According to PBEsol+U, tetragonal gadolinium cuprate (I4/mmm, no. 139) (remark: on the crystal relaxed again in that, with a U of 7 eV on Cu) has an optical permittivity ε_opt of 6.94. Experiment gives it an electronic permittivity of 5.9 (single crystal, in the basal plane, 300 K, infrared reflectance).
According to HSE06+D3, monoclinic AsSeI (P2_1/c, no. 14) has a calculated E_gap of 1.92 eV.